With PBE+D3, we obtain for rhombohedral vanadium(III) oxide an isotropic shear modulus of 98.8 GPa, an isotropic Young's modulus of 257 GPa, an isotropic Poisson's ratio of 0.301, an elastic constant C11 of 306 GPa, an elastic constant C12 of 135 GPa and an elastic constant C13 of 180 GPa. As measured, it has a shear modulus of 80.18 GPa (α-Al2O3 type (trigonal), single crystal, 273 K, Hill average, ultrasonic pulse), a Poisson's ratio of 0.294 (α-Al2O3 type (trigonal), single crystal, 298 K, Hill average, ultrasonic pulse), a C11 of 256 GPa (high-temperature metallic phase, 273 K), a C12 of 71 GPa (trigonal, single crystal, 293 K, ultrasonic) and a C13 of 148 GPa (trigonal, single crystal, 293 K, ultrasonic).
With HSEsol, we obtain for inverse spinel magnesium indium sulfide (space group Imma) an isotropic shear modulus of 30.0 GPa, an isotropic Young's modulus of 79.9 GPa and an isotropic Poisson's ratio of 0.333.
With SCAN, we obtain for CsTi3Bi5 (space group P6/mmm) an isotropic shear modulus of 15.8 GPa, an isotropic Young's modulus of 39.4 GPa, an isotropic Poisson's ratio of 0.249, an elastic constant C11 of 87.3 GPa, an elastic constant C12 of 35.1 GPa and an elastic constant C13 of 12.2 GPa.
With BLYP, we obtain for hexagonal Mn3Sn (space group P63/mmc) an isotropic shear modulus of 38.8 GPa, an isotropic Young's modulus of 101 GPa, an isotropic Poisson's ratio of 0.296, an elastic constant C11 of 131 GPa, an elastic constant C12 of 64.2 GPa and an elastic constant C13 of 53.9 GPa. Experiment gives Mn3Sn (P63/mmc) a C13 of 18.1 GPa (hexagonal kagome, antiferromagnetic, single crystal, 300 K, resonant ultrasound spectroscopy).
Calculations on hcp lutetium with revPBE yield an isotropic shear modulus of 29.8 GPa, an isotropic Young's modulus of 72.9 GPa, an isotropic Poisson's ratio of 0.223, an elastic constant C11 of 86.5 GPa, an elastic constant C12 of 28.2 GPa and an elastic constant C13 of 19.7 GPa. Measurements on it find a shear modulus of 27.2 GPa (hcp), a Young's modulus of 68.6 GPa (hcp, 300 K), a Poisson's ratio of 0.261 (298 K), a C11 of 90.25 GPa (hcp, single crystal, 77.2 K), a C12 of 32 GPa (single crystal) and a C13 of 28 GPa (hcp, single crystal, 300 K).
Calculations on wurtzite copper(I) hydride with BLYP yield an isotropic shear modulus of 29.4 GPa, an isotropic Young's modulus of 79.5 GPa, an isotropic Poisson's ratio of 0.354, an elastic constant C11 of 130 GPa, an elastic constant C12 of 71.4 GPa and an elastic constant C13 of 71.2 GPa.
With r²SCAN+D3, we obtain for CdSb-type zinc monoantimonide an isotropic shear modulus of 36.3 GPa, an isotropic Young's modulus of 90.4 GPa, an isotropic Poisson's ratio of 0.244, an elastic constant C11 of 106 GPa, an elastic constant C12 of 34.6 GPa and an elastic constant C13 of 35.0 GPa. Experimentally, it has a shear modulus of 32.16 GPa (single crystal, 300 K, Hill average of ultrasonic elastic constants), a Young's modulus of 80.6 GPa (single crystal, 300 K, Hill average of ultrasonic elastic constants) and a Poisson's ratio of 0.253 (single crystal, 300 K, Hill average of ultrasonic elastic constants).
With PBE+D3, we obtain for tetragonal PWO (remark: D3 may have made this false) an isotropic shear modulus of 25.1 GPa, an isotropic Young's modulus of 66.4 GPa, an isotropic Poisson's ratio of 0.324, an elastic constant C11 of 100 GPa, an elastic constant C12 of 58.1 GPa and an elastic constant C13 of 43.2 GPa.
Calculations on rock-salt TiC (space group Fm-3m) with vdW-DF2 yield an isotropic shear modulus of 163 GPa, an isotropic Young's modulus of 393 GPa, an isotropic Poisson's ratio of 0.207, an elastic constant C11 of 440 GPa, an elastic constant C12 of 114 GPa and an elastic constant C13 of 114 GPa. Experimentally, it has a shear modulus of 182 GPa (cubic, 293 K, polycrystal average from single-crystal data), a Young's modulus of 450 GPa (refractory fibre), a Poisson's ratio of 0.19 (ceramic, 298 K, hot-pressed, pulse echo overlap), a C11 of 512 GPa (single crystal) and a C12 of 113 GPa (NaCl structure).
Calculations on Y3Al5O12 garnet with revTPSS yield an isotropic shear modulus of 106 GPa, an isotropic Young's modulus of 265 GPa, an isotropic Poisson's ratio of 0.253, an elastic constant C11 of 319 GPa, an elastic constant C12 of 109 GPa and an elastic constant C13 of 109 GPa. Experimentally, it has a shear modulus of 115.7 GPa (ceramic), a Young's modulus of 282 GPa, a Poisson's ratio of 0.24, a C11 of 333 GPa (cubic) and a C12 of 111 GPa (single crystal).
With hybrid DFT (HSE06), we obtain for CsMnBr3 (space group P63/mmc) an isotropic shear modulus of 4.12 GPa, an isotropic Young's modulus of 11.1 GPa, an isotropic Poisson's ratio of 0.347, an elastic constant C11 of 21.2 GPa, an elastic constant C12 of 7.5 GPa and an elastic constant C13 of 4.0 GPa.
Calculations on B20 cobalt monosilicide with vdW-DF-cx yield an isotropic shear modulus of 123 GPa, an isotropic Young's modulus of 315 GPa, an isotropic Poisson's ratio of 0.275, an elastic constant C11 of 393 GPa, an elastic constant C12 of 154 GPa and an elastic constant C13 of 154 GPa. As measured, it has a C11 of 345.3 GPa (single crystal, 300 K) and a C12 of 131.3 GPa (single crystal, 300 K).
With PBE+D3, we obtain for tetragonal LTB (space group I41cd) an isotropic shear modulus of 43.6 GPa, an isotropic Young's modulus of 95.0 GPa, an isotropic Poisson's ratio of 0.0884, an elastic constant C11 of 126 GPa, an elastic constant C12 of -4.3 GPa and an elastic constant C13 of 22.3 GPa. In the lab, Li2B4O7 (I41cd) shows a C11 of 135.3 GPa, a C12 of 1.5 GPa (tetragonal) and a C13 of 30 GPa (single crystal).
With optB88-vdW, we obtain for Ti2AlN (space group P63/mmc) an isotropic shear modulus of 116 GPa, an isotropic Young's modulus of 280 GPa, an isotropic Poisson's ratio of 0.201, an elastic constant C11 of 307 GPa, an elastic constant C12 of 68.6 GPa and an elastic constant C13 of 92.3 GPa. In experiments on Ti2AlN (P63/mmc), the shear modulus is 112 GPa (ultrasonic pulse echo), the Young's modulus is 277 GPa (ultrasonic pulse echo) and the Poisson's ratio is 0.18 (MAX phase, hexagonal).
Calculations on orthorhombic dicalcium ferrite (space group Pnma) with hybrid DFT (HSE06) yield an isotropic shear modulus of 62.1 GPa, an isotropic Young's modulus of 162 GPa, an isotropic Poisson's ratio of 0.303, an elastic constant C11 of 216 GPa, an elastic constant C12 of 93.5 GPa and an elastic constant C13 of 92.6 GPa.
With BEEF-vdW, we obtain for cubic calcium fluoride (space group Fm-3m) an isotropic shear modulus of 35.6 GPa, an isotropic Young's modulus of 91.1 GPa, an isotropic Poisson's ratio of 0.281, an elastic constant C11 of 145 GPa, an elastic constant C12 of 31.6 GPa and an elastic constant C13 of 31.6 GPa. As measured, it has a shear modulus of 42 GPa (cubic, 293 K, polycrystal average from single-crystal data), a Young's modulus of 111 GPa (polycrystal, conventional grain size), a Poisson's ratio of 0.29 (fluorite), a C11 of 165 GPa (293 K) and a C12 of 44.8 GPa (fluorite, single crystal, 298 K).